| formula | symmetry | case | theory | result | experiment |
|---|---|---|---|---|---|
| Li2Be2AsSb | P-6m2 | - | PBEsol | density ρ 3.718 g cm⁻³; mean nearest-neighbour distance 2.487 Å; unit cell dimension a 3.944 Å; c-axis lattice parameter 7.578 Å; mean distance d_avg of the 12 nearest atoms from the Li site 2.963 Å | - |
| MoWTi2O8 | No. 8 | - | r2SCAN | density ρ 5.711 g cm⁻³; mean nearest-neighbour distance 1.873 Å; unit cell dimension a 12.85 Å; lattice parameter b 3.764 Å; c-axis lattice parameter 6.529 Å; conventional-cell β 111.9 deg | - |
| TiTe2 | Pa-3 | - | r2SCAN | density ρ 6.055 g cm⁻³; mean nearest-neighbour distance 2.878 Å; unit cell dimension a 6.927 Å; mean distance d_avg of the 6 nearest atoms from the Ti site 2.883 Å | TiTe2 (P-3m1): density 6.24 g/cm³ |
| Cu3Au-type PdAu3 | - | uniaxially strained by +1.5% along [001] | PBEsol | density ρ 17.69 g cm⁻³; mean nearest-neighbour distance 2.829 Å; minimum first-shell distance around Pd 2.829 Å; longest Pd bond length in the first coordination shell 2.860 Å; mean transverse strain ε_trans -0.662 % | - |
| magnesite (MgCO3) | No. 167 | - | PBE | density ρ 2.905 g cm⁻³; mean nearest-neighbour distance 1.462 Å; unit cell dimension a 4.686 Å; c-axis lattice parameter 15.21 Å; mean distance d_avg of the 6 nearest atoms from the Mg site 2.129 Å | density 3.05 g/cm³ (magnesite, approximate, natural mineral), a = 4.633, c = 15.013 Å (magnesite, single crystal, X-ray diffraction) |
| β-GaSe | P63/mmc | - | PBE+D3(BJ) | density ρ 5.033 g cm⁻³; mean nearest-neighbour distance 2.460 Å; unit cell dimension a 3.770 Å; c-axis lattice parameter 15.94 Å; min. NN distance for Ga 2.443 Å | density 5.03 g/cm³ (hexagonal), a = 3.76, c = 15.94 Å (X-ray diffraction) |
| Cd4SnSiO8 | No. 82 | - | PBEsol | density ρ 5.869 g cm⁻³; mean nearest-neighbour distance 1.921 Å; unit cell dimension a 7.661 Å; c-axis lattice parameter 6.984 Å; mean distance d_avg of the 4 nearest atoms from the Cd site 2.207 Å | - |
| Ru2Co2PdSi10 | No. 160 | - | r2SCAN | density ρ 5.575 g cm⁻³; mean nearest-neighbour distance 2.347 Å; unit cell dimension a 3.804 Å; c-axis lattice parameter 50.42 Å; mean distance d_avg of the 8 nearest atoms from the Pd site 2.493 Å | - |